Calculated properties

DFT-HSE06 predicts that ZnSiN2 (space group P-4m2) has a theoretical band gap of 4.13 eV. DFT-r2SCAN predicts that CoNiAlSi (space group No. 216) has a theoretical band gap of 0.00 eV. DFT-HSE06 predicts that β-silver orthovanadate has a theoretical band gap of 2.02 eV. DFT-HSE06 gives FrScO2 (space group P4/nmm) a theoretical band gap of 4.44 eV. DFT-HSE06 gives Hf2(O2)(PO4)2 (space group No. 64) a theoretical band gap of 5.91 eV. DFT-HSE06 gives K19BaO(CN2)8F3 (space group No. 8) a theoretical band gap of 4.46 eV. DFT-HSE06 gives Sr2AgP (space group No. 166) a theoretical band gap of 1.07 eV. DFT-HSE06 predicts that Ba6Mg11F34 (space group P-1) has a theoretical band gap of 9.04 eV. DFT-r2SCAN predicts that HgCdBe3Se5 (space group No. 20) has a theoretical band gap of 2.01 eV. DFT-HSE06 predicts that CuAu7(SeO3)8 (space group No. 2) has a theoretical band gap of 1.76 eV. r²SCANh predicts that Cu6Cd5PdAl6S18 (space group Cm) has a theoretical band gap of 0.59 eV. DD-r²SCANH predicts that aluminium thiophosphate (space group No. 14) has a theoretical band gap of 4.58 eV. DFT-HSE06 predicts that zinc zirconate (space group No. 148) has a theoretical band gap of 5.67 eV. DFT-HSE06 predicts that yttrium sulfofluoride (space group No. 198) has a theoretical band gap of 5.08 eV. DFT-HSE06 gives Pr3RhTe4 (space group No. 145) (remark: 4f levels left out) a theoretical band gap of 1.25 eV. DFT-HSE06 predicts that wurtzite beryllium monosulfide has a theoretical band gap of 4.62 eV. Measurements on BeS (F-43m) find a band gap of 5.5 eV. DFT-HSE06 predicts that Sr3Hf2O7 (space group Ccce) has a theoretical band gap of 5.69 eV. DFT-HSE06 predicts that ordered Sn0.5Ge0.5Se (space group No. 160) has a theoretical band gap of 0.35 eV. DFT-HSE06 predicts that Nd2ZnO4 (space group No. 138) (remark: 4f levels left out) has a theoretical band gap of 2.97 eV. DFT-HSE06 predicts that HoPaO4 (space group I41/amd) (remark: 4f levels left out) has a theoretical band gap of 4.46 eV. DFT-HSE06 gives Sr5LaAlHf3Ge2O18 (space group No. 5) a theoretical band gap of 6.38 eV. DFT-HSE06 gives GaAl3N4 (space group Cm) a theoretical band gap of 4.89 eV. Experimentally, Al0.75Ga0.25N (alloy, wurtzite, P63mc) has a band gap of 5.25 eV (film, 300 K, deep-UV photoluminescence). DFT-r2SCAN gives NiCd4 (space group No. 229) a theoretical band gap of 0.00 eV. DFT-HSE06 predicts that LiMgCoO3 (space group No. 12) has a theoretical band gap of 4.28 eV.